First-principles data

r2SCAN+D4 run on Cd4MgSeS4 (I-4) finished: calculated electronic band gap = 1.85 eV
HSEsol run on Ga2CdZnZr8 (P422) finished: calculated electronic band gap = 0.00 eV
r²SCAN run on Al2GaZn2 (P-3m1) finished: calculated electronic band gap = 0.00 eV
DSH run on scrutinyite-type SnO2, under +1.8% shear between [010] and [100] finished: calculated electronic band gap = 4.33 eV; vs expt.: SnO2 (Pbcn): band gap = 3.74 eV (film, optical transmission)